Computed values

rhombohedral LiLa$_{2}$FeO$_{6}$ in R-3, No. 148 (-3% (11-20) biaxial strain) was studied in DFT (PBEsol) (remark: not the ground state), where its net magnetic moment μ equals 0.3 μ_B/atom.
Within r2SCAN meta-GGA, orthorhombic Fe$_{2}$CoPt$_{3}$ in Cmmm, No. 65 (at p = 10 GPa) is found to have a net magnetic moment μ of 1.6 μ_B/atom.
Within DFT-LDA, hexagonal Fe$_{3}$SnS$_{2}$ in P6$_{3}$/mmc, No. 194 is found to have a net magnetic moment μ of 1.0 μ_B/atom.
wurtzite manganese telluride in P6$_{3}$mc, No. 186 (+1% (10-10) biaxial strain) was studied in LAK (remark: not the ground state), where its net magnetic moment μ equals 2.5 μ_B/atom.
double perovskite barium manganese tungstate in Fm-3m, No. 225 was studied in WC (remark: not the ground state), where its net magnetic moment μ equals 0.5 μ_B/atom.
Within DFT (PBEsol), cubic Mn$_{3}$Ge in Pm-3n, No. 223 (lattice parameters set to Mo$_{3}$Ge values) is found to have a net magnetic moment μ of 2.4 μ_B/atom. Experimentally, unstrained Mn3Ge (D0_22, I4/mmm) has a saturation moment per atom of 0.23 μB (298 K, composition Mn3.4Ge).
Within rev-vdW-DF2, EuBr3 in Cmcm is found to have a net magnetic moment μ of 1.5 μ_B/atom.
orthorhombic CoNi$_{5}$Cu$_{10}$ in Cmmm, No. 65 was studied in r2SCAN meta-GGA, where its net magnetic moment μ equals 0.2 μ_B/atom.
SrMnWO6 in P312 was studied in BEEF-vdW, where its net magnetic moment μ equals 0.3 μ_B/atom.
tetragonal MnFe$_{2}$PtNi$_{4}$ in P4/mmm, No. 123 was studied in DFT (PBEsol), where its net magnetic moment μ equals 1.4 μ_B/atom.
Within DFT-LDA, FeAu in Pm-3m (remark: not the ground state) is found to have a net magnetic moment μ of 1.5 μ_B/atom.
Within DFT (PBEsol), Heusler Co$_{2}$MnGa is found to have a net magnetic moment μ of 1.0 μ_B/atom. Experiment gives Co2MnGa (Fm-3m) a saturation moment per atom of 1.012 μB (L21 full Heusler (Cu2MnAl type), magnetometry).